1. Nb₄CN₃ (space group Pm3̄m): PBE (remark: without LO-TO splitting) highest-frequency Γ mode without LO–TO splitting 552 cm^-1
2. rock-salt MgS: PBE (remark: without LO-TO splitting) highest-frequency Γ mode without LO–TO splitting 224 cm^-1 [observed: highest zone-centre phonon 240 cm⁻¹ (infrared spectroscopy)]
3. beta-Sn₃N₄ (space group P6₃/m): WC (remark: without LO-TO splitting) highest-frequency Γ mode without LO–TO splitting 759 cm^-1
4. PtIn₄ (space group Im3̄m): SevenNet-0 (machine-learned potential) (remark: without LO-TO splitting) highest-frequency Γ mode without LO–TO splitting 173 cm^-1
5. KCu₃O₂ (space group R3̄m): PBE (remark: without LO-TO splitting) highest-frequency Γ mode without LO–TO splitting 620 cm^-1
6. LiScAs₂O₇ (space group C2): PBE (remark: without LO-TO splitting) highest-frequency Γ mode without LO–TO splitting 886 cm^-1
7. HfVN₂ (space group Pmmn): PBE (remark: without LO-TO splitting) highest-frequency Γ mode without LO–TO splitting 663 cm^-1
8. 1T-TiTe₂ (space group P3̄m1), lattice fixed to that of ZrTe₂: LDA (remark: without LO-TO splitting) highest-frequency Γ mode without LO–TO splitting 243 cm^-1
9. Mn₂Ni₄HgGe (space group R3̄m): SevenNet-l3i5 (machine-learned potential) (remark: without LO-TO splitting) highest-frequency Γ mode without LO–TO splitting 242 cm^-1
10. NiCu (space group Pm3̄m): PBE (remark: without LO-TO splitting) highest-frequency Γ mode without LO–TO splitting 257 cm^-1
11. WRuSi₄ (space group C2/m): PET-MAD-S 1.6 (machine-learned potential) (remark: without LO-TO splitting) highest-frequency Γ mode without LO–TO splitting 433 cm^-1
12. ordered Ta₀.₆Nb₀.₄C (space group C2/m): PET-OMAD-S (machine-learned potential) (remark: without LO-TO splitting) highest-frequency Γ mode without LO–TO splitting 666 cm^-1
13. Sc₃TiN₄ (space group Pm3̄m): PBE (remark: without LO-TO splitting) highest-frequency Γ mode without LO–TO splitting 557 cm^-1
14. hexagonal WC, shear strain of +1.2% between the [11̄00] and [112̄0] directions: rev-vdW-DF2 (remark: without LO-TO splitting) highest-frequency Γ mode without LO–TO splitting 616 cm^-1
15. Fe₄Co₄CN (space group P4/mmm): MACE-MPA-0 (machine-learned potential) (remark: without LO-TO splitting) highest-frequency Γ mode without LO–TO splitting 593 cm^-1
16. ThSb₂ (space group P4/nmm): PBEsol (remark: without LO-TO splitting) highest-frequency Γ mode without LO–TO splitting 145 cm^-1